At the r2SCAN level, Cu4Mn5F18 in P21/c (remark: the magnetic order is undecided) shows a largest atomic magnetic moment of 4.13 Bohr magnetons and a μ0M of 0.74 T.
At the PBE level, Eu(OH)Cl in P63mc shows a largest atomic magnetic moment of 6.69 Bohr magnetons, a μ0M of 1.10 T and an energy advantage of parallel spin alignment over the best alternative arrangement of 2 meV per magnetic atom.
According to r2SCAN, Sr2CuGe2O7 in C2/c has a largest atomic magnetic moment of 0.64 Bohr magnetons, a μ0M of 0.00 T and an energy advantage of parallel spin alignment over the best alternative arrangement of -3 meV per magnetic atom.
According to r2SCAN, BaFeNiAs2 in P4/nmm has a largest atomic magnetic moment of 2.91 Bohr magnetons, a μ0M of 0.00 T, an absolute spin polarisation at the Fermi level of 0.0 % and an energy advantage of parallel spin alignment over the best alternative arrangement of -236 meV per magnetic atom.
At the r2SCAN+U level, NaCoMn2O6 in P1 shows a largest atomic magnetic moment of 2.66 Bohr magnetons, a μ0M of 0.59 T and an energy advantage of parallel spin alignment over the best alternative arrangement of 0.0 meV per magnetic atom.
According to r2SCAN, Fe2HfN3 in P-3m1 has a largest atomic magnetic moment of 3.08 Bohr magnetons, a μ0M of 0.00 T, an absolute spin polarisation at the Fermi level of 0.0 % and an energy advantage of parallel spin alignment over the best alternative arrangement of -211.5 meV per magnetic atom.
According to r2SCAN, Lu13Pd6 in Im-3 has a largest atomic magnetic moment of 0.50 Bohr magnetons, a μ0M of 0.07 T, an absolute spin polarisation at the Fermi level of 19 % and an energy advantage of parallel spin alignment over the best alternative arrangement of 55 meV per magnetic atom.
At the r2SCAN level, MgMn5As4 in P-4m2 (remark: the magnetic order is undecided) shows a largest atomic magnetic moment of 4.25 Bohr magnetons, a μ0M of 0.00 T and an energy advantage of parallel spin alignment over the best alternative arrangement of -418 meV per magnetic atom.
According to r2SCAN, Pb3Tc4O12 in P4/mmm has a largest atomic magnetic moment of 1.29 Bohr magnetons, a μ0M of 0.00 T, an absolute spin polarisation at the Fermi level of 0.0 % and an energy advantage of parallel spin alignment over the best alternative arrangement of -197 meV per magnetic atom.
At the r2SCAN level, CuNiGa4S8 in C2 shows a largest atomic magnetic moment of 1.37 Bohr magnetons, a μ0M of 0.00 T and an energy advantage of parallel spin alignment over the best alternative arrangement of -86 meV per magnetic atom.
At the r2SCAN level, Mn3SbN in P-4m2 shows a largest atomic magnetic moment of 3.78 Bohr magnetons, a μ0M of 0.00 T, an absolute spin polarisation at the Fermi level of 0.0 % and an energy advantage of parallel spin alignment over the best alternative arrangement of -337.7 meV per magnetic atom. In experiments on Mn3SbN (T1 tetragonal (c/a > 1), P4/mmm), the ordered moment is 0.3 μB (for Mn, Mn(III) site, neutron diffraction).
According to r2SCAN+U, CuNiO(SO4) in C2/c has a largest atomic magnetic moment of 1.70 Bohr magnetons, a μ0M of 0.00 T and an energy advantage of parallel spin alignment over the best alternative arrangement of -11 meV per magnetic atom.
According to r2SCAN+rVV10, Li5EuGe2 in R-3m (remark: the magnetic order is undecided) has a largest atomic magnetic moment of 6.72 Bohr magnetons, a μ0M of 0.00 T, an absolute spin polarisation at the Fermi level of 0.0 % and an energy advantage of parallel spin alignment over the best alternative arrangement of -1 meV per magnetic atom.
According to r2SCAN+U, LiCeO2 in P21/c (remark: the magnetic order is undecided) has a largest atomic magnetic moment of 0.93 Bohr magnetons, a μ0M of 0.23 T and an energy advantage of parallel spin alignment over the best alternative arrangement of 0.0 meV per magnetic atom.
At the r2SCAN+U level, K2NiF5 in P4/mmm shows a largest atomic magnetic moment of 0.91 Bohr magnetons, a μ0M of 0.00 T and an energy advantage of parallel spin alignment over the best alternative arrangement of -81 meV per magnetic atom.
At the PBE level, spinel MnCr2S4 in Fd-3m shows a largest atomic magnetic moment of 3.86 Bohr magnetons, a μ0M of 0.09 T and an energy advantage of parallel spin alignment over the best alternative arrangement of -38 meV per magnetic atom. Experiment gives it an ordered moment of 4.7 μB (powder, for Mn, 4.2 K, neutron diffraction) and a saturation moment per atom of 0.186 μB (spinel, low temperature, canted Mn sublattice).
At the r2SCAN level, Ba2CuFeS4 in P-1 shows a largest atomic magnetic moment of 3.29 Bohr magnetons, a μ0M of 0.01 T, an absolute spin polarisation at the Fermi level of 35 % and an energy advantage of parallel spin alignment over the best alternative arrangement of -169 meV per magnetic atom.
At the r2SCAN+U level, NiCoFeO4 in P4122 shows a largest atomic magnetic moment of 3.92 Bohr magnetons, a μ0M of 0.49 T and an energy advantage of parallel spin alignment over the best alternative arrangement of -225 meV per magnetic atom.
According to PBE, Ti3AuO in Pm-3m has a largest atomic magnetic moment of 0.24 Bohr magnetons, a μ0M of 0.19 T, an absolute spin polarisation at the Fermi level of 9 % and an energy advantage of parallel spin alignment over the best alternative arrangement of 2 meV per magnetic atom.
According to r2SCAN+U, RaVO3 in P63/mmc has a largest atomic magnetic moment of 0.55 Bohr magnetons, a μ0M of 0.00 T and an energy advantage of parallel spin alignment over the best alternative arrangement of -85 meV per magnetic atom.
According to r2SCAN, BaCrHO2 in Ama2 has a largest atomic magnetic moment of 2.12 Bohr magnetons, a μ0M of 0.00 T and an energy advantage of parallel spin alignment over the best alternative arrangement of -203 meV per magnetic atom.
According to r2SCAN+rVV10, Mn4P2Se in I-4m2 has a largest atomic magnetic moment of 4.15 Bohr magnetons, a μ0M of 0.00 T and an energy advantage of parallel spin alignment over the best alternative arrangement of -237 meV per magnetic atom.
According to r2SCAN, ReNi2 in P63/mmc has a largest atomic magnetic moment of 0.59 Bohr magnetons, a μ0M of 0.40 T, an absolute spin polarisation at the Fermi level of 14 % and an energy advantage of parallel spin alignment over the best alternative arrangement of 16 meV per magnetic atom.
According to r2SCAN, GdTiTaO6 in P312 has a largest atomic magnetic moment of 6.88 Bohr magnetons, a μ0M of 0.71 T and an energy advantage of parallel spin alignment over the best alternative arrangement of 0.0 meV per magnetic atom.